First-principles data

Within r2SCAN, NbCoSi (space group F-43m) is found to have a V/N of 14.6 Å^3/atom. Within LDA, a 2D slab of ZrPt2S6 (space group C2/m) (1L nanosheet) (remark: doubtful: it includes the strain energy of another functional's geometry) is found to have an enthalpy of formation of -0.82 eV/atom. Ir8Rh (space group I4/mmm) was studied in r2SCAN, where its N(E) within ~0.2 eV of E_F equals 0.883 states/eV per atom. Within HISS, a 2D slab of W3Mo2S5Se5 (space group Cm) (1L nanosheet) (remark: doubtful) is found to have an E_vac − E_CBM of 3.84 eV. N replacing O in a sheet of CdSn2O2Br2 (25% N-doped) was studied in PBEsol, where its calculated maximum gap around the Fermi energy equals 2.091 eV and its calculated HOMO-LUMO gap equals 0.000 eV. Se replacing O (6-fold site) in Ba4Ir2O9 (space group P-3m1) (sublattice concentration 1/18) was studied in LDA (remark: doubtful: it includes the strain energy of another functional's geometry), where its substitution energy equals 4.00 eV. Ga2Al2Te5Se (space group P1) was studied in HSE06 (remark: doubtful), where its hole effective mass (harmonic mean over directions) equals 0.392 m_0. Within HSE06, MgZn3SeTe3 (space group Pmm2) (remark: doubtful: it includes the strain energy of another functional's geometry) is found to have an enthalpy of formation of -0.78 eV/atom. Within r2SCAN, W2Nb2V3CrC6 (space group Pm) is found to have a mean V–neighbor distance (3 nearest neighbors) of 2.054 Å and a mean Cr–neighbor distance (3 nearest neighbors) of 1.948 Å. NaCl-type PuSb was studied in PET-OMat-S (machine-learned potential), where its V/N equals 30.6 Å^3/atom. Experimentally, PuSb (Fm-3m) has a volume of 30.15 Å³/atom (diffraction). B20 PdAl was studied in HISS, where its N(E) within ~0.4 eV of E_F equals 0.222 states/eV per atom. Within HSE06, the (001) surface of Y4CTe2 (space group C2/m) (21.8 Å film) is found to have a work function of 2.69 eV. Within r2SCAN+D3(BJ), Sb2SeTe2 (space group P-1) (remark: doubtful: the gap is so narrow that the bands may be inverted) is found to have a hole effective mass (harmonic mean over directions) of 0.106 m_0. Within HSE06, Mg2Zn3S4O (space group C2) is found to have a V/N of 18.7 Å^3/atom. The (0 1 0) surface of La6SbTe3S2 (space group C2/m) (6.5 Å thick film) was studied in PET-OMat-S (machine-learned potential), where its γ_surf equals 0.76 J/m². Within HSE06, a neutral missing Y atom in Mg4YCu2 (space group R-3m) (pure-element reservoirs, 28-atom supercell) (remark: doubtful: it includes the strain energy of another functional's geometry) is found to have a formation enthalpy of 1.72 eV.